Calculated properties

## InGaAl2N4 (space group Cm, no. 8), Mg_{Al} center (site 2 of 4), 1-in-8 replacement
GGA-PBEsol results
remark: doubtful
total spin moment m_s of the cell: 0.286 Bohr magnetons
maximum local spin moment: 0.052 Bohr magnetons

## MgZnSiGeO6 (space group R3)
DFT-LDA results
CBM effective mass: 0.32 m_0

## MgAl2S4 (space group R-3m, no. 166)
r2SCAN+D4 results
reciprocal of the direction-averaged inverse hole effective mass: 0.953 m_0

## hexagonal ZnS(10-10) surface, t_film = 13.1 Å
GGA-PBEsol results
IP: 5.97 eV
expt.: ZnS (phase not stated): ionisation energy = 7.5 eV (photothreshold)

## WMoSi4 (space group P21/m, no. 11), v_{W}⁰ center, 24-atom simulation cell
GGA-PBE results
DOS near E_F (about ±0.4 eV): 0.112 states/eV per atom

## NbMoN2(11-20) surface (space group P-6m2, no. 187), t_film = 4.3 Å
GGA-PBEsol results
surface energy γ: 2.69 J/m^2

## Ca4Te3Se (space group Pm-3m, no. 221)
GGA-PBEsol results
CBM effective mass: 0.33 m_0

## Mn2FeSSe2 (space group P3m1, no. 156)
GGA-PBEsol results
a-axis length: 3.570 angstrom
c-axis lattice parameter: 8.559 angstrom

## hcp Al(10-10) surface, t_film = 4.9 Å
revPBE results
DOS near E_F (about ±0.4 eV): 0.490 states/eV per atom

## NbMo2(10-10) surface (space group P-3m1, no. 164), t_film = 7.7 Å
WC results
vacuum work function: 4.13 eV

## Ga, (0001) film, about 12 Å thick, with Al for the outermost Ga
GGA-PBEsol results
remark: doubtful
DOS near E_F (about ±0.2 eV): 0.421 states/eV per atom

## In2AlAs3(010) surface (space group Cc, no. 9), t_film = 19.2 Å
GGA-PBE results
surface energy γ: 0.56 J/m^2

## Bi2SeTe2 (space group R3m, no. 160)
SevenNet-0 (machine-learned potential) results
remark: doubtful: it includes the strain energy of another functional's geometry
formation energy from the elements: -0.30 eV per atom
expt.: Bi2SeTe2 (R-3m): formation enthalpy = -102 kJ/mol (at 298 K, by electromotive force measurements)

## Ti3Se4 (space group P63/m, no. 176), v_{Se}⁰ center (4-fold site), 28-atom supercell, Se-rich conditions
GGA-PBEsol results
E_form: 3.98 eV

## GeSiN2O (space group Cm), (010) surface, 9.0 Å film
HSE03 results
computed minimum direct band gap: 2.902 eV

## In2AsSb (space group P3m1), (11-20) surface, 4.4 Å film
HSE results
electron affinity χ: 3.35 eV

## FeSe (space group P4/nmm), sheet, 1 layer
DFT-LDA results
remark: doubtful
vacuum work function: 4.19 eV
expt.: FeSe (P4/nmm): work function = 5.05 eV (on the (001) face, by laser photoemission, on a cleaved crystal)

## alpha-GeTe(11-20) surface (space group R3m, no. 160), t_film = 6.2 Å
GGA-PBEsol results
IP: 4.79 eV

## SnGe3Si2N8 (space group R3m, no. 160), Sn_{Si}⁰ center (4-fold site), 28-atom cell, chemical potentials of the pure elements
DFT-LDA results
remark: doubtful: it includes the strain energy of another functional's geometry
E_form: 1.96 eV

## tetragonal scheelite BiVO4(001) surface, t_film = 8.7 Å
GGA-PBEsol results
surface energy γ: 0.49 J/m^2

## FeSi-type RhGe(001) surface, t_film = 4.8 Å
GGA-PBEsol results
mean distance to the closest neighbouring atom: 2.466 angstrom
slab thickness d between the centres of the outermost atoms: 3.019 angstrom
shortest interatomic contact: 2.465 angstrom

## NiPt3O8 (space group P-3m1, no. 164)
rev-vdW-DF2 results
CBM effective mass: 1.82 m_0

## NbAsP (space group C2/m, no. 12)
GGA-PBE results
DOS near E_F (about ±0.4 eV): 0.161 states/eV per atom

## HfTiS4, 2D form
TPSS results
computed largest E_g near the Fermi energy: 0.539 eV
computed highest occupied to lowest unoccupied eigenvalue gap: 0.539 eV